First-principles data

r2SCAN+D4 predicts that Ti2Se (R3m) has a density of 5.56 g/cm³, an energy above competing phases of 187 meV/atom and a states at Fermi level of 0.64 per eV per atom.
r2SCAN predicts that Mn2Au (P6_222) has a largest atomic moment of 4.01 μB, a magnetisation of 0.00 T, a size of the spin polarisation at Fermi level of 0.0 % and a lead of parallel spins over the best other order of -357.7 meV per magnetic atom. In the lab, Mn2Au (tetragonal I4/mmm) shows an ordered moment of 4 μB (for Mn, neutron powder diffraction).
PBE gives Sc5Ni2Te2 (Cmcm) a volume of 21.1 Å³/atom.
PBE gives YPd2Sn (Fm-3m) a bulk modulus of 107 GPa.
r2SCAN gives ScHfFe4 (R-3m) a theoretical band gap of 0.00 eV.
r2SCAN+U gives FeAlF6 (Imma) a net magnetic moment of 0.00 μB/atom.
r2SCAN predicts that ZrAsTe (Immm) has a density of 7.06 g/cm³, an energy above competing phases of 11 meV/atom, a cohesive energy of 4.61 eV/atom and a states at Fermi level of 0.10 per eV per atom.
PBE predicts that SrMnH8 (P4_2/nmc) has a formation energy of -0.13 eV/atom.
r2SCAN+U predicts that Li3ZnF5 (I4_1) (no spin) has a formation energy of -2.93 eV/atom.
r2SCAN gives Fe2Ge (Pbcm) a volume of 12.7 Å³/atom.
r2SCAN gives PtHf2O6 (Pnnm) a formation energy of -2.58 eV/atom.
HSE06 predicts that AgCdAs (Pnma) has a theoretical band gap of 0.00 eV.
r2SCAN gives Ta2O5 (Pmmn) a density of 7.59 g/cm³, an energy above competing phases of 14 meV/atom and a cohesive energy of 7.38 eV/atom. As measured, Ta2O5 (phase not stated) has a cohesive energy of 7.16 eV per atom (atomization enthalpy at 298 K, from measured heats, thermochemical cycle). As measured, Ta2O5 (α, orthorhombic (low)) has a density of 8.3 g/cm³.
r2SCAN predicts that Zr3Se4S2 (C2/m) has an energy to give off solid Se of 1.10 eV per atom and a mass that the first step gives off as Se of 8.1 %.
PBE predicts that CsTlF4 (P4/mmm) has a density of 5.00 g/cm³, an energy above competing phases of 43 meV/atom and a cohesive energy of 3.38 eV/atom. As measured, CsTlF4 (Pca21) has a density of 5.86 g/cm³ (X-ray).
the learned potential PET-OMATPES, at its own relaxed structure and not DFT's predicts that ZrNi2H6 (P6/mmm) has a volume in a learned potential, at its own relaxed structure of 6.76 Å³ per atom, a formation energy in a learned potential, at its own relaxed structures of -0.197 eV per atom and an energy above rivals in a learned potential, at its own relaxed structures of 73 meV per atom.